Simulation summary

## Cu2GaBSe4 (I-4)
r2SCAN meta-GGA results
remark: without LO-TO splitting
highest phonon wavenumber at q = 0 (without LO–TO splitting): 531 1/cm

## hexagonal LiBaSb (#187), same cell size and shape as LiBaAs
PET-MAD-S 1.6 (machine-learned potential) results
remark: without LO-TO splitting
highest phonon wavenumber at q = 0 (without LO–TO splitting): 423 1/cm

## trigonal Ni2In3 (#164), under biaxial strain of -1% in the (11-20) plane
r2SCAN meta-GGA results
remark: without LO-TO splitting
highest phonon wavenumber at q = 0 (without LO–TO splitting): 221 1/cm

## CsAuZnTe2 (Cmme)
SevenNet-0 (machine-learned potential) results
remark: without LO-TO splitting
highest phonon wavenumber at q = 0 (without LO–TO splitting): 158 1/cm

## B1 InN, under biaxial strain of -1.6% in the (110) plane
HSE06 hybrid DFT results
remark: without LO-TO splitting
highest phonon wavenumber at q = 0 (without LO–TO splitting): 339 1/cm
experiment: InN (F-43m): highest zone-centre phonon = 457 cm⁻¹ (film, Raman scattering)

## orthorhombic ordered Ba0.5Ca0.5 (#65)
SG4 results
remark: without LO-TO splitting
highest phonon wavenumber at q = 0 (without LO–TO splitting): 121 1/cm

## cubic Fe7Co (#229)
HSE06 hybrid DFT results
remark: without LO-TO splitting
highest phonon wavenumber at q = 0 (without LO–TO splitting): 304 1/cm

## hexagonal HfNiP (#187), (0001) biaxial strain, ε_∥ = +2.4%, ε_⊥ = 0
HSE06 hybrid DFT results
remark: without LO-TO splitting
highest phonon wavenumber at q = 0 (without LO–TO splitting): 385 1/cm